When Ba2SrGa2 in Immm is calculated with r²SCAN, the mean atomic volume is 36.1 Å^3/atom.

We ran r2SCAN+rVV10 on Ir1 La5 Sb2 in #62 and found that its mean atomic volume is 31.0 Å^3/atom.

When Ag2 Fe1 O6 Te1 in #148 is calculated with r2SCAN+U, the mean atomic volume is 11.5 Å^3/atom.

We ran r2SCAN+U on Li1 Mn4 O8 in #19 and found that its mean atomic volume is 10.5 Å^3/atom. Measurements on Li1 Mn4 O8 (P213) find a volume of 10.42 Å³/atom (293 K, diffraction).